Calculated properties

Cd1 Mn1 Te2 in P-3m1 by RPBE => net spin moment 1.24 μ_B/atom
As5 O9 Rb3 in P31m by DFT-r2SCAN => enthalpy of formation -1.53 eV atom⁻¹
O1 Zn1 in P6<sub>3</sub>/mmc by GW (G₀W₀@PBE) => calculated minimum direct band gap 1.757 eV; vs experiment: O1 Zn1 (wurtzite, P63mc): band gap = 3.37 eV (bulk)
Al5PAs4 in R3m by PET-MAD-S 1.6 (machine-learned potential) => modulus of rigidity (Hill average) 41.13 GPa, Young's modulus (Voigt–Reuss–Hill average) 103.2 GPa, elastic stiffness c11 133.4 GPa, elastic stiffness c12 42.86 GPa, elastic stiffness c13 34.12 GPa, elastic stiffness c33 142.5 GPa
rock-salt NbN by DFT-PBE => density of states N(E) averaged over approximately E<sub>F</sub> ± 0.2 eV 0.497 states/eV per atom, average Fermi velocity 8.185 10⁵ m/s
Co2 Pd1 Pt1 in Pmmm, collinear AFM, moments changing sign from one (010) plane to the next by DFT-PBE => crystallographic density D<sub>x</sub> 13.01 g/cm3, avg. NN distance r<sub>NN</sub> 2.641 angstrom
eta-MgZn<sub>2</sub> in P6<sub>3</sub>/mmc by DFT-r2SCAN => lattice parameter a 5.148 angstrom, lattice constant c 8.366 angstrom, crystallographic density D<sub>x</sub> 5.363 g/cm3, avg. NN distance r<sub>NN</sub> 2.691 angstrom, minimum distance from Zn to any other atom 2.525 angstrom; vs experiment: a = 5.22, c = 8.56 Å (MgZn2 type (C14)); MgZn2 (η', distorted Ni2In (B8_2) type, P21/m): density = 4.34 g/cm³ (density from lattice constants, precipitate in Al-Zn-Mg alloy, electron diffraction)
N8 Sn1 Zr5 in R-3m by DFT-PBEsol => hole effective mass (harmonic mean over directions) 0.593 m₀
rock-salt ErSb in Fm-3m by PET-OMat-S (machine-learned potential) => volume per atom 29.2 Å³/atom; vs experiment: volume = 28.46 Å³/atom (diffraction)
Nb1 O4 Yb1 in Cmmm by DFT-PBE => crystallographic density D<sub>x</sub> 7.017 g/cm3, avg. NN distance r<sub>NN</sub> 2.026 angstrom, lattice parameter a 6.865 angstrom, lattice parameter b 7.074 angstrom, lattice constant c 3.215 angstrom, mean distance d<sub>avg</sub> of the 6 nearest atoms from the Yb site 2.209 angstrom
GeTe in F-43m by DFT-PBEsol => volume per atom 37.9 Å³/atom; vs experiment: GeTe (Fm-3m): volume = 26.81 Å³/atom (diffraction)
hcp Ag in P6<sub>3</sub>/mmc, +2.4% biaxial (10-10) strain at constant perpendicular cell length by DFT-PBEsol => avg. NN distance r<sub>NN</sub> 2.888 angstrom, shortest bond length from Ag to its first coordination sphere 2.888 angstrom, maximum first-shell Ag–neighbour separation r<sub>max</sub> 2.939 angstrom
S3 Se1 W2 in Cm, +2% biaxial (100) strain at constant perpendicular cell length by PBE0 => calculated band gap 1.92 eV
TaWSi2 in Pmmm, at 3 GPa by DFT-r2SCAN => lattice parameter a 3.345 angstrom, lattice parameter b 3.871 angstrom, lattice constant c 4.541 angstrom, crystallographic density D<sub>x</sub> 11.89 g/cm3, avg. NN distance r<sub>NN</sub> 2.558 angstrom, mean distance d<sub>avg</sub> of the 12 nearest atoms from the Ta site 2.787 angstrom
Al1 Ga1 N2 in Pmn2<sub>1</sub> by DFT-r2SCAN => volume per atom 10.9 Å³/atom
4H-SiC by DFT-PBE => lattice parameter a 3.093 angstrom, lattice constant c 10.12 angstrom, crystallographic density D<sub>x</sub> 3.175 g/cm3, avg. NN distance r<sub>NN</sub> 1.894 angstrom, shortest bond length from C to its first coordination sphere 1.892 angstrom, maximum first-shell C–neighbour separation r<sub>max</sub> 1.904 angstrom; vs experiment: a = 3.08 Å (4H, may contain about 1 at% Al, X-ray diffraction), density = 3.21 g/cm³ (mixed 4H and 6H, ceramic, sintered with 1.5 wt% C added, about 0.6 wt% O in powder)
TiPtPd2Si4 in Pm, +6.75% shear strain between [010] and [001] by DFT-PBEsol => density of states N(E) averaged over approximately E<sub>F</sub> ± 0.2 eV 0.493 states/eV per atom, energy difference ΔE with respect to the unstrained lattice 15.19 meV per atom, shear component of the stress tensor 4.793 GPa
Ir2 Pd1 Si3 in P4mm by SevenNet-l3i5 (machine-learned potential) (remark: doubtful: it relaxed to a cell whose proportions differ from the given one's by over 8%) => enthalpy of formation -0.50 eV atom⁻¹
Nb1 O8 Ti2 Zr1 in C222, (010) in-plane biaxial strain of +2.4% by DFT-r2SCAN (remark: doubtful) => spin polarisation in the vicinity of the Fermi level 70.87 %, largest atomic spin magnetic moment 0.349 μ_B
Ti2CN in P-3m1, +2.25% uniaxial strain along [0001], other dimensions held by DFT-PBEsol => density of states N(E) averaged over approximately E<sub>F</sub> ± 0.2 eV 0.416 states/eV per atom, average Fermi velocity 3.730 10⁵ m/s
Hf2TiSe4Te2 in P3m1, +2.4% biaxial strain in the (0001) plane by PBE+D3(BJ) (remark: doubtful) => density of states N(E) averaged over approximately E<sub>F</sub> ± 0.2 eV 0.217 states/eV per atom
MnP-type FeP in Pnma, -2% biaxial strain in the (010) plane by DFT-PBE => largest atomic spin magnetic moment 0.622 μ_B, mean in-plane stress (negative in compression) -8.450 GPa; vs experiment: unstrained FeP (MnP type, Pnma): ordered moment = 0.41 μB (for Fe, double-helix order)
O1 Pb3 Sn1 in Pm-3m by DFT-r2SCAN => incompressibility 59 GPa
Ge1 Ni1 Pt3 Si3 in Pm, +2.25% [001]/[010] shear strain by DFT-PBE => density of states N(E) averaged over approximately E<sub>F</sub> ± 0.2 eV 0.281 states/eV per atom
O2 Si1 in I4<sub>1</sub>/amd by DFT-PBE => enthalpy of formation -2.50 eV atom⁻¹; vs experiment: O2 Si1 (P3121): formation enthalpy = -910.9 kJ/mol (298 K, Kubaschewski thermochemical tables)
H5 Nb1 in I4/m by r²SCAN+D3(BJ) => density of states N(E) averaged over approximately E<sub>F</sub> ± 0.2 eV 0.289 states/eV per atom
P2 Pt1 in C2/c by DFT-PBEsol => crystallographic density D<sub>x</sub> 8.635 g/cm3, avg. NN distance r<sub>NN</sub> 2.252 angstrom, lattice parameter a 6.912 angstrom, lattice parameter b 5.828 angstrom, lattice constant c 5.815 angstrom, lattice angle β of the conventional cell 122.4 °; vs experiment: P2 Pt1 (Pa-3): density = 9.01 g/cm³ (298 K)
Fe2 Ni1 Pt1 in P3m1, in the Ru<sub>2</sub>PtNi lattice by DFT (LDA) => net spin moment 1.59 μ_B/atom
Bi1 Ge2 Sb3 Se8 in C222 by DFT-r2SCAN => volume per atom 26.5 Å³/atom
Ba2 O6 Ti1 Zr1 in P4/mmm, +1.5% biaxial (001) strain at constant perpendicular cell length by DFT-PBE => calculated minimum direct band gap 2.249 eV
Ge1 Si3 in P-4m2 by DFT-r2SCAN => minimum optical phonon frequency ω<sub>min</sub> at the Γ point (imaginary modes negative) 132.4 1/cm
Al2 As1 Ga1 In1 Sb3 in Pm, +1% [010] uniaxial strain by MACE-MPA-0 (machine-learned potential) => volume per atom 29.8 Å³/atom